Relaxed structures from a DFT study of Pt on Nb's site in Nb2O5 (C2/c)

They can include metastable forms and reference structures, such as a clean host or a free molecule. Learned potentials proposed many of the starting structures, and made any amorphous part.

A periodic cell (Nb19O50Pt, charge -1), relaxed in DD-RSH-CAM with forces of up to 0.15 eV/Å left:
70
Lattice="6.3972 -7.3394 0.0298 -7.8231 -2.4465 5.3619 -4.9713 -7.3394 -5.4214" pbc="T T T"
Nb -0.612 -13.524 -4.09
O -5.284 -6.758 -4.089
Nb -3.519 -11.088 -4.038
Pt -3.429 -6.087 -3.844
O -1.704 -15.021 -3.406
O -1.747 -10.102 -3.388
O 2.185 -11.96 -2.806
O -4.232 -9.546 -2.799
O -7.15 -10.046 -2.657
O -0.733 -12.491 -2.632
O -0.779 -7.576 -2.602
O -3.223 -11.924 -2.029
O 3.141 -9.452 -2.009
O -3.255 -6.984 -2.047
O -6.076 -12.793 -1.396
Nb -1.522 -11.051 -1.423
O 0.334 -10.412 -1.377
Nb -7.842 -8.534 -1.416
O -6.033 -7.938 -1.384
Nb -1.422 -6.073 -1.36
Nb 2.114 -10.963 -1.318
Nb -4.244 -8.559 -1.349
Nb 2.179 -6.08 -1.308
O 0.37 -5.478 -1.341
Nb -4.329 -13.586 -1.239
O -2.394 -14.354 -0.682
O -8.845 -11.904 -0.712
O -2.451 -9.464 -0.701
O 3.964 -7.011 -0.663
O -2.441 -4.575 -0.71
O -4.911 -14.92 -0.149
O -4.934 -10.029 -0.11
O 1.479 -7.597 -0.101
O -4.929 -5.141 -0.118
O 1.472 -2.703 -0.056
O -7.861 -14.425 0.046
O -7.846 -9.524 0.045
O -1.476 -11.972 0.103
O -1.475 -7.083 0.082
O -1.479 -2.191 0.075
O -10.323 -10.11 0.605
O -3.959 -2.776 0.627
O -3.965 -12.549 0.673
O -3.953 -7.644 0.661
O 2.436 -5.219 0.672
O -6.777 -11.609 1.306
Nb -8.626 -11.002 1.282
Nb -4.992 -11.044 1.348
O -0.354 -9.177 1.342
Nb -2.162 -8.606 1.316
O -6.748 -6.733 1.329
Nb -8.539 -6.124 1.263
O -0.371 -4.305 1.325
Nb -2.167 -3.696 1.303
Nb 1.453 -8.552 1.391
Nb -4.945 -6.125 1.356
O -3.157 -10.107 2.002
O -9.512 -7.673 1.955
O -3.164 -5.211 1.998
O -5.629 -9.53 2.59
O 0.776 -7.104 2.6
O -5.627 -4.645 2.619
O -8.592 -5.152 2.749
O -2.188 -7.585 2.764
O -4.664 -7.019 3.352
O -4.657 -2.133 3.352
Nb -2.882 -10.992 3.998
O -1.086 -10.384 4.019
Nb -2.877 -6.069 4.016
Nb -5.685 -3.616 4.083

A periodic cell (Nb19O50Pt, charge -2, net moment 1 μB), relaxed in DD-RSH-CAM with forces of up to 0.16 eV/Å left:
70
Lattice="6.3972 -7.3394 0.0298 -7.8231 -2.4465 5.3619 -4.9713 -7.3394 -5.4214" pbc="T T T"
Nb -0.636 -13.529 -4.081
O -5.342 -6.785 -4.085
Nb -3.523 -11.105 -4.026
Pt -3.473 -6.087 -3.855
O -1.715 -15.028 -3.379
O -1.743 -10.138 -3.39
O 2.06 -11.777 -2.763
O -4.228 -9.544 -2.803
O -0.732 -12.494 -2.605
O -7.134 -10.059 -2.633
O -0.799 -7.586 -2.617
O -3.229 -11.921 -2.031
O 3.164 -9.407 -1.988
O -3.285 -6.983 -2.026
O -6.063 -12.797 -1.394
Nb -1.512 -11.063 -1.412
Nb -7.835 -8.549 -1.402
O -6.033 -7.943 -1.371
Nb -1.455 -6.077 -1.382
Nb 2.086 -10.916 -1.277
O 0.284 -10.348 -1.304
Nb -4.239 -8.562 -1.344
Nb 2.162 -6.092 -1.307
O 0.353 -5.497 -1.346
Nb -4.326 -13.598 -1.227
O -8.798 -11.965 -0.755
O -2.391 -14.366 -0.672
O -2.461 -9.465 -0.698
O 3.957 -7.018 -0.657
O -2.453 -4.568 -0.704
O -4.918 -14.934 -0.182
O -4.923 -10.037 -0.092
O 1.48 -7.613 -0.098
O -4.938 -5.126 -0.101
O 1.468 -2.757 -0.072
O -7.858 -14.451 0.056
O -1.48 -11.98 0.115
O -7.821 -9.541 0.054
O -1.479 -7.086 0.067
O -1.473 -2.197 0.09
O -10.216 -10.298 0.513
O -3.959 -12.567 0.682
O -3.95 -7.651 0.667
O 2.419 -5.241 0.675
O -3.945 -2.75 0.716
O -6.747 -11.644 1.292
Nb -8.622 -11.044 1.277
Nb -2.163 -8.618 1.3
O -6.749 -6.751 1.327
Nb -8.549 -6.138 1.283
O -0.374 -4.317 1.337
Nb -2.17 -3.707 1.321
Nb -4.989 -11.061 1.364
O -0.359 -9.186 1.352
Nb 1.447 -8.549 1.414
Nb -4.958 -6.127 1.364
O -3.14 -10.108 2.01
O -9.516 -7.652 1.967
O -3.14 -5.233 1.991
O -5.642 -9.541 2.588
O 0.776 -7.098 2.595
O -5.599 -4.688 2.615
O -2.171 -7.603 2.758
O -8.584 -5.151 2.763
O -4.662 -7.052 3.351
O -4.659 -2.143 3.369
Nb -2.878 -10.995 4.015
Nb -2.852 -6.111 4.009
O -7.463 -3.065 4.001
Nb -5.666 -3.641 4.099

A periodic cell (Nb19O50Pt, charge -3), relaxed in DD-RSH-CAM with forces of up to 0.17 eV/Å left:
70
Lattice="6.3972 -7.3394 0.0298 -7.8231 -2.4465 5.3619 -4.9713 -7.3394 -5.4214" pbc="T T T"
Nb -0.729 -13.554 -4.11
O -5.73 -7.177 -4.09
Nb -3.562 -11.102 -4.023
Pt -3.391 -6.198 -3.847
O -1.746 -10.115 -3.425
O -1.861 -15.043 -3.322
O 2.231 -12.017 -2.803
O -4.249 -9.561 -2.8
O -7.155 -10.021 -2.656
O -0.71 -12.515 -2.578
O -0.763 -7.604 -2.609
O -3.21 -11.907 -2.058
O 3.163 -9.46 -2.029
O -3.232 -7.052 -2.003
Nb -1.482 -11.084 -1.481
Nb 2.123 -10.994 -1.369
O 0.367 -10.377 -1.449
Nb -7.834 -8.513 -1.404
Nb -1.461 -6.087 -1.396
O -6.077 -12.811 -1.343
Nb -4.223 -8.575 -1.345
O -6.043 -7.951 -1.335
Nb 2.148 -6.092 -1.324
Nb -4.334 -13.642 -1.195
O 0.363 -5.535 -1.241
O -8.825 -11.957 -0.721
O -2.467 -9.454 -0.702
O 3.877 -7.018 -0.696
O -2.438 -4.591 -0.698
O -2.373 -14.326 -0.647
O -4.872 -14.974 -0.151
O -4.937 -10.047 -0.106
O 1.457 -7.641 -0.093
O -4.9 -5.119 -0.131
O 1.439 -2.713 -0.056
O -7.842 -9.543 0.042
O -1.496 -2.226 0.042
O -7.853 -14.482 0.056
O -1.376 -11.865 0.092
O -1.467 -7.089 0.088
O -10.269 -10.202 0.586
O -3.933 -12.548 0.679
O -3.957 -7.638 0.657
O 2.34 -5.226 0.652
O -3.965 -2.777 0.657
O -6.75 -11.651 1.285
Nb -8.611 -11.024 1.271
Nb -2.163 -8.596 1.283
O -6.671 -6.678 1.286
Nb -8.496 -6.036 1.287
O -0.406 -4.303 1.344
Nb -2.198 -3.677 1.305
Nb -4.988 -11.046 1.36
O -0.385 -9.214 1.365
Nb 1.431 -8.569 1.406
Nb -4.922 -6.102 1.357
O -3.197 -10.054 2.007
O -3.141 -5.203 2.019
O -9.06 -7.459 2.185
O -5.697 -9.543 2.565
O 0.704 -7.116 2.617
O -5.611 -4.641 2.632
O -8.517 -4.945 2.729
O -2.194 -7.579 2.755
O -4.676 -7.038 3.353
O -4.677 -2.152 3.395
Nb -2.858 -10.965 4.008
Nb -2.862 -6.111 4.029
O -1.075 -10.317 4.076
Nb -5.695 -3.619 4.115

A periodic cell (Nb19O50Pt, charge +2, net moment 3 μB), relaxed in HSE06:
70
Lattice="6.3972 -7.3394 0.0298 -7.8231 -2.4465 5.3619 -4.9713 -7.3394 -5.4214" pbc="T T T"
Nb -0.868 -13.415 -4.079
O -5.224 -6.856 -4.112
Nb -3.568 -10.975 -4.026
Pt -3.475 -6.096 -3.832
O -1.724 -15.004 -3.378
O -1.719 -10.113 -3.373
O 2.146 -11.964 -2.822
O -4.228 -9.486 -2.84
O -0.727 -12.502 -2.576
O -7.164 -10.049 -2.613
O -0.741 -7.595 -2.583
O -3.237 -11.879 -2.057
O 3.172 -9.458 -2.004
O -3.262 -6.958 -2.032
Nb -4.201 -13.38 -1.383
Nb -1.417 -10.938 -1.363
Nb -7.862 -8.557 -1.411
O -6.062 -7.913 -1.379
Nb -1.39 -6.07 -1.352
Nb 2.177 -6.1 -1.373
O -6.026 -12.839 -1.34
Nb 2.178 -10.96 -1.313
O 0.371 -10.334 -1.333
Nb -4.269 -8.539 -1.32
O 0.381 -5.428 -1.341
O -2.512 -14.387 -0.7
O -8.852 -11.907 -0.704
O -2.45 -9.448 -0.709
O 3.957 -7.006 -0.674
O -2.436 -4.556 -0.698
O -5.015 -15.035 -0.151
O -4.949 -10.073 -0.173
O -4.932 -5.17 -0.157
O 1.47 -7.586 -0.113
O 1.474 -2.63 -0.077
O -7.802 -14.454 0.087
O -1.48 -11.988 0.088
O -7.977 -9.547 0.094
O -1.456 -7.079 0.11
O -1.45 -2.182 0.118
O -3.96 -12.592 0.647
O -3.947 -7.685 0.637
O -3.95 -2.786 0.636
O -10.413 -10.038 0.664
O 2.464 -5.205 0.73
Nb -8.453 -11.086 1.337
Nb -4.889 -11.046 1.328
O -0.353 -9.238 1.328
Nb -2.142 -8.587 1.326
O -6.75 -6.803 1.291
Nb -4.949 -6.159 1.314
Nb -8.524 -6.138 1.276
Nb -2.173 -3.711 1.324
O -6.71 -11.71 1.361
Nb 1.427 -8.586 1.354
O -0.353 -4.321 1.355
O -3.169 -10.125 1.974
O -9.565 -7.682 1.969
O -3.165 -5.225 2.004
O -5.664 -9.522 2.517
O -5.685 -4.644 2.505
O 0.752 -7.086 2.589
O -2.175 -7.596 2.797
O -8.563 -5.16 2.757
O -4.679 -2.125 3.345
O -4.656 -7.01 3.366
Nb -2.863 -10.987 4.033
O -1.069 -10.348 4.022
Nb -2.867 -6.089 4.037
Nb -5.681 -3.658 3.964

A periodic cell (Nb19O50Pt, charge +1, net moment 2 μB), relaxed in HSE06 with forces of up to 0.35 eV/Å left:
70
Lattice="6.3972 -7.3394 0.0298 -7.8231 -2.4465 5.3619 -4.9713 -7.3394 -5.4214" pbc="T T T"
Nb -0.648 -13.642 -4.253
Nb -3.498 -11.057 -4.081
O -5.313 -6.77 -4.048
Pt -3.452 -6.098 -3.85
O -1.715 -15.009 -3.421
O -1.74 -10.123 -3.371
O 2.149 -11.969 -2.818
O -4.228 -9.543 -2.81
O -0.761 -12.537 -2.573
O -7.144 -10.046 -2.625
O -0.762 -7.59 -2.564
O -3.157 -11.937 -2.05
O 3.15 -9.458 -2.018
O -3.256 -6.967 -2.041
Nb -4.213 -13.411 -1.359
O 0.35 -10.366 -1.366
Nb -7.847 -8.557 -1.413
Nb -4.287 -8.536 -1.355
O -6.058 -7.881 -1.397
O -6.015 -12.828 -1.332
Nb 2.154 -10.971 -1.318
Nb -1.47 -10.902 -1.342
Nb -1.425 -6.075 -1.343
Nb 2.139 -6.061 -1.338
O 0.355 -5.416 -1.349
O -2.502 -14.375 -0.683
O -8.842 -11.891 -0.714
O -2.44 -9.422 -0.695
O 3.973 -7.005 -0.675
O -2.448 -4.552 -0.702
O -4.999 -15.059 -0.165
O -4.94 -10.045 -0.149
O 1.462 -7.589 -0.119
O -4.944 -5.147 -0.133
O 1.458 -2.71 -0.116
O -7.838 -14.415 0.097
O -1.488 -11.965 0.107
O -7.835 -9.505 0.076
O -1.466 -7.059 0.126
O -1.458 -2.181 0.095
O -10.339 -10.122 0.629
O -3.958 -2.778 0.632
O -3.978 -12.583 0.66
O -3.956 -7.654 0.669
O 2.468 -5.23 0.687
O -6.782 -11.639 1.303
Nb -5.003 -11.054 1.332
Nb -8.618 -11.002 1.302
O -0.368 -9.21 1.33
O -6.754 -6.775 1.307
Nb -8.539 -6.151 1.255
Nb -2.144 -3.714 1.322
Nb -2.182 -8.585 1.355
Nb 1.421 -8.593 1.354
Nb -4.953 -6.124 1.354
O -0.348 -4.328 1.359
O -9.536 -7.696 1.944
O -3.171 -10.118 1.994
O -3.144 -5.22 2.009
O -5.653 -9.523 2.563
O 0.756 -7.084 2.597
O -5.641 -4.627 2.587
O -2.171 -7.593 2.825
O -8.564 -5.18 2.766
O -4.664 -2.1 3.346
O -4.653 -7.005 3.375
Nb -2.849 -11.04 3.968
O -1.086 -10.343 4.015
Nb -2.874 -6.066 4.046
Nb -5.683 -3.599 4.056

A periodic cell (Nb19O50Pt, charge +2, net moment 3 μB), relaxed in DD-RSH-CAM with forces of up to 0.14 eV/Å left:
70
Lattice="6.3972 -7.3394 0.0298 -7.8231 -2.4465 5.3619 -4.9713 -7.3394 -5.4214" pbc="T T T"
Nb -0.678 -13.501 -4.053
Nb -3.502 -11.023 -4.101
O -5.334 -6.778 -3.97
Pt -3.522 -6.069 -3.753
O -1.715 -10.09 -3.39
O -1.736 -15.003 -3.346
O 2.136 -11.951 -2.755
O -4.22 -9.508 -2.834
O -0.772 -12.449 -2.615
O -7.186 -10.053 -2.623
O -0.76 -7.588 -2.613
O -3.248 -11.84 -2.113
O -3.287 -6.958 -2.055
O 3.182 -9.465 -2.002
Nb -4.166 -13.287 -1.438
O -6.015 -12.876 -1.357
Nb -1.388 -10.945 -1.399
Nb -7.889 -8.567 -1.424
Nb -1.369 -6.069 -1.366
Nb 2.196 -10.937 -1.254
O 0.384 -10.343 -1.312
Nb -4.276 -8.593 -1.342
O -6.096 -8.002 -1.322
Nb 2.213 -6.093 -1.33
O 0.397 -5.466 -1.338
O -2.588 -14.398 -0.684
O -8.845 -11.914 -0.714
O -2.453 -9.464 -0.73
O 3.971 -7.017 -0.651
O -2.427 -4.567 -0.69
O -4.923 -10.094 -0.146
O 1.488 -7.574 -0.084
O -4.916 -5.162 -0.138
O 1.491 -2.607 -0.093
O -5.049 -14.998 0.035
O -1.528 -12.003 0.041
O -7.819 -14.452 0.051
O -8.045 -9.556 0.076
O -1.472 -7.095 0.068
O -1.453 -2.192 0.093
O -4.01 -12.634 0.622
O -3.947 -7.685 0.625
O -3.943 -2.771 0.637
O -10.465 -10.035 0.682
O 2.462 -5.175 0.672
Nb -8.446 -11.081 1.318
O -0.345 -9.186 1.325
Nb -2.141 -8.587 1.302
O -6.761 -6.763 1.277
Nb -4.932 -6.177 1.303
Nb -8.533 -6.135 1.255
O -0.334 -4.284 1.339
Nb -2.145 -3.709 1.323
O -6.703 -11.674 1.366
Nb -4.884 -11.039 1.36
Nb 1.446 -8.563 1.372
O -3.154 -10.126 1.972
O -9.573 -7.683 2.001
O -3.155 -5.219 1.991
O -5.672 -4.66 2.49
O -5.619 -9.542 2.57
O 0.749 -7.079 2.619
O -8.583 -5.149 2.718
O -2.182 -7.595 2.762
O -4.646 -7.014 3.343
O -4.699 -2.141 3.343
Nb -5.671 -3.692 3.939
Nb -2.847 -10.985 4.028
O -1.056 -10.373 4.005
Nb -2.867 -6.101 4.013
